Simulation summary

## indium(III) nitride (InN)
RPBE results
shear modulus (isotropic average): 52.6 GPa
polycrystalline Young's modulus E: 136 GPa
ν (polycrystalline): 0.297
second-order elastic constant C11: 189 GPa
second-order elastic constant C12: 83.3 GPa
second-order elastic constant C13: 67.4 GPa
observed: C12 104 GPa (298 K); InN (P63mc): C11 225 GPa (film, grazing-incidence inelastic x-ray scattering), C13 108 GPa (film, grazing-incidence inelastic x-ray scattering)

## Cs2CO3 [P21/c]
r²SCAN0 results
enthalpy of formation: -1.89 eV atom⁻¹
observed: formation enthalpy -1139.7 kJ/mol (298 K)

## trigonal manganese dibromide (MnBr₂) [P3̄m1, trigonal]
MACE-MPA-0 (a learned potential that was trained on PBE), at its own relaxed structure and not DFT's results
volume per atom: 29.8 A^3/atom

## chalcopyrite AgAlS2 [I-42d]
HSEsol results
volume per atom: 20.7 A^3/atom
observed: volume 20.80 Å³/atom (diffraction)

## altaite (lead(II) telluride)
revPBE results
second-order elastic constant C33: 94.0 GPa
second-order elastic constant C44: 13.8 GPa
second-order elastic constant C66: 13.8 GPa
observed: C44 13 GPa (rock salt, 300 K)

## spinel mercury chromium selenide
revPBE results
net magnetization: 0.86 Bohr magnetons per atom
observed: saturation moment per atom 0.806 μB (spinel)

## cubic potassium iodide (KI) [Fm3̄m, cubic]
rVV10 results
remark: without LO-TO splitting
ω_max(Γ): 110 cm^-1
observed: KI (Fm-3m): highest zone-centre phonon 101 cm⁻¹ (film, far-infrared transmission)

## orthorhombic ZnEu₂BaO₅ [Pnma, orthorhombic]
DFT (PBE) results
spin moment of europium: 6.03 μB

## NiWO4 [P2/c]
r2SCAN meta-GGA results
volume per atom: 10.6 A^3/atom
observed: volume 10.65 Å³/atom (diffraction)

## rock-salt SrS [Fm-3m]
r²SCANh results
ωTO(Γ): 186 cm^-1
observed: zone-centre TO phonon 194 cm⁻¹ (NaCl type)

## C54-titanium disilicide
BLYP results
second-order elastic constant C33: 326 GPa
second-order elastic constant C44: 67.0 GPa
second-order elastic constant C66: 89.5 GPa

## cubic perovskite thallium manganese trichloride
revTPSS results
spin moment of manganese: 4.28 μB
observed: TlMnCl3 (phase not stated): ordered moment 4.7 μB (for Mn, 4.2 K, neutron diffraction)

## chalcopyrite copper gallium selenide
AM05 results
shear modulus (isotropic average): 31.3 GPa
polycrystalline Young's modulus E: 81.5 GPa
ν (polycrystalline): 0.300
second-order elastic constant C11: 94.4 GPa
second-order elastic constant C12: 54.5 GPa
second-order elastic constant C13: 54.9 GPa

## theta-Fe4Al13 [C2/m]
optB86b-vdW results
volume per atom: 14.2 A^3/atom

## CsCl-type ZnTm
rev-vdW-DF2 results
cell parameter a: 3.487 Å
observed: a = 3.51 Å

## antifluorite Na2Se [Fm-3m]
revPBE results
cell parameter a: 6.951 Å
observed: a = 6.823 Å (antifluorite)

## orthorhombic Tb₂Ba₃P₄S₁₆ [Pbcn, orthorhombic]
DFT (PBEsol) results
volume per atom: 24.2 A^3/atom
observed: volume 24.74 Å³/atom (293 K, diffraction)

## A15 triniobium germanide
r2SCAN meta-GGA results
volume per atom: 17.0 A^3/atom
observed: volume 17.25 Å³/atom (diffraction)

## orthopyroxene manganese metagermanate
vdW-DF-cx results
cell parameter a: 5.459 Å
b-axis length: 19.325 Å
cell length c: 9.217 Å
observed: a = 5.477, b = 19.267, c = 9.248 Å (diffraction, on the paper's own axes)

## orthorhombic zinc monoarsenide (ZnAs) [Pbca, orthorhombic]
HSE06 hybrid DFT results
cell parameter a: 5.673 Å
b-axis length: 7.305 Å
cell length c: 7.600 Å
observed: a = 5.679, b = 7.277, c = 7.559 Å (powder, X-ray diffraction, on the paper's own axes)

## tetragonal Mn2B [I4/mcm]
r²SCANh results
volume per atom: 9.5 A^3/atom
observed: volume 9.29 Å³/atom (diffraction)

## cadmium ferrite (CdFe₂O₄), after r2SCAN+U structural relaxation
G₀W₀@HSE06 results
theoretical VBM–CBM gap: 4.21 eV
observed: band gap 2.3 eV (n-type)

## NbBr5 [P-1]
DFT (PBEsol) results
volume per atom: 31.6 A^3/atom
observed: volume 30.28 Å³/atom (215 K, diffraction)

## chalcopyrite AIS [I4̄2d, tetragonal]
AM05 results
cell parameter a: 5.816 Å
cell length c: 11.383 Å
observed: a = 5.828, c = 11.19 Å (chalcopyrite, 298 K, low-temperature form)